DFT results

We ran PBEsol on CsRbTe in P4/nmm, no. 129 and found that its atomic volume is 48.2 Å³ per atom. We ran PBEsol+SOC on Co₂Pd₃Mg in P3̄m1, no. 164 and found that its net magnetization is 0.70 μ_B/atom. When GaAg₂Ba in R3̄m, no. 166 is calculated with SevenNet-l3i5 (machine-learned potential), the atomic volume is 27.2 Å³ per atom. When Al₃PtLa in I4mm, no. 107 is calculated with LDA, the atomic volume is 19.7 Å³ per atom. We ran PET-OMat-S (machine-learned potential) on Al₃As₂Sb in Imm2, no. 44 (+1.5% biaxial strain parallel to (010)) and found that its elastic strain energy is 4.551 meV per atom and its mean in-plane stress (negative in compression) is 1.863 GPa. We ran r²SCAN+D3(BJ)-ATM on TaCa₂RbO₅ in Immm, no. 71 and found that its static dielectric constant ε_0 is 20.7. When ZnVO3 in Cmcm is calculated with LDA, the atomic volume is 13.5 Å³ per atom. When BiSn₂Ca in P4/mmm, no. 123 is calculated with PBEsol, the average DOS within approximately ±0.2 eV of the Fermi level is 0.533 states/eV per atom. We ran PBEsol on Zn₄BeTe₅ in I4̄m2, no. 119 and found that its Debye temperature Θ_D from the average sound velocity is 240.1 K. We ran HISS on Mg₄PbSeTe₄ in I4/mmm, no. 139 and found that its conduction-band effective mass is 0.27 m_e. We ran HISS on KAsF₄ in C2, no. 5 (+1.5% (001) biaxial strain, out-of-plane dimension fixed) and found that its computed energy gap is 7.01 eV. We ran PBEsol on LuKO₂ in P6₃/mmc, no. 194 and found that its lowest ω_opt(Γ) (< 0 if imaginary) is 40.91 cm⁻¹, its average ε_∞ is 3.747, its static refractive index n(0) averaged over directions is 1.936 and its optical birefringence (extraordinary minus ordinary) is -0.158. When ScLuTe₂BrCl in Pmm2, no. 25 (-1.5% biaxial strain parallel to (001)) is calculated with HSE06+D3 (remark: without LO-TO splitting), the highest optical phonon frequency at Γ is 286 cm⁻¹. We ran PBEsol on MgBa₂Cl₆ in P6̄2m, no. 189 and found that its conduction-band effective mass is 0.53 m_e. We ran rVV10 on TlKSrO₂ in C2/m, no. 12 and found that its average distance between Tl and its 3 nearest neighbours is 2.487 Å and its average distance between K and its 3 nearest neighbours is 2.716 Å. We ran PBEsol on MoNb5N6 in P-6m2 and found that its K_0 is 346 GPa. When Pd₂V in Immm, no. 71 (uniaxial strain ε = -0.8% along [001]) is calculated with PBEsol, the average DOS within approximately ±0.2 eV of the Fermi level is 0.821 states/eV per atom, the average electron speed at the Fermi level is 4.055 10⁵ m/s, the elastic strain energy is 0.620 meV per atom and the tension-positive uniaxial stress is -1.795 GPa. When CdTi₃ in P6₃/mmc, no. 194 is calculated with HSE03, the atomic volume is 17.8 Å³ per atom. We ran WC on SnGeSeTe in P4mm, no. 99 (under 4.5 GPa) and found that its atomic volume is 25.5 Å³ per atom. We ran PBEsol on AgW₅ in Cmmm, no. 65 (remark: without LO-TO splitting) and found that its highest optical phonon frequency at Γ is 205 cm⁻¹. When WTaGe₂Si₂ in C2/m, no. 12 is calculated with r2SCAN, the formation energy is -0.15 eV per atom. We ran AM05 on Ga2AlP2Sb in I-4m2 and found that its computed direct band gap is 0.499 eV. We ran HSE06 on Ni₂GeS₄ in I4̄2m, no. 121 (remark: doubtful: it includes the strain energy of another functional's geometry) and found that its formation energy is -0.17 eV per atom. We ran HSE06 on K₂RbCl₃ in P3̄m1, no. 164 and found that its formation energy is -2.06 eV per atom. When NbZrCSi in P3̄m1, no. 164 is calculated with LDA, the atomic volume is 14.6 Å³ per atom. When wurtzite indium(III) nitride in P6₃mc, no. 186 (under +1.5% shear between [11̄00] and [0001]) is calculated with OFR2, the elastic strain energy is 0.480 meV per atom and the τ_shear is 0.690 GPa. When alpha-cadmium diphosphide (uniaxial [010] strain of -1.5%, laterally clamped) is calculated with r2SCAN, the static dielectric constant ε_0 is 10.5. When Co₂NdMgP₂ in P3̄m1, no. 164 is calculated with SevenNet-l3i5 (machine-learned potential), the lowest ω_opt(Γ) (< 0 if imaginary) is 94.75 cm⁻¹. When In4AsBi3 in R3m is calculated with r2SCAN, the formation energy is -0.12 eV per atom. When titanium(II) sulfide (TiS) in P6̄m2, no. 187 is calculated with rev-vdW-DF2, the average DOS within approximately ±0.4 eV of the Fermi level is 0.351 states/eV per atom. When Zn₃Cd₂SSe₄ in R3m, no. 160 is calculated with r²SCAN+rVV10 (remark: doubtful: it includes the strain energy of another functional's geometry), the formation energy is -0.80 eV per atom. When SnCo in P6₃/mmc, no. 194 is calculated with LAK, the computed energy gap is 0.00 eV. Experiment gives SnCo (P6/mmm) a band gap of 0 eV (metallic, no gap).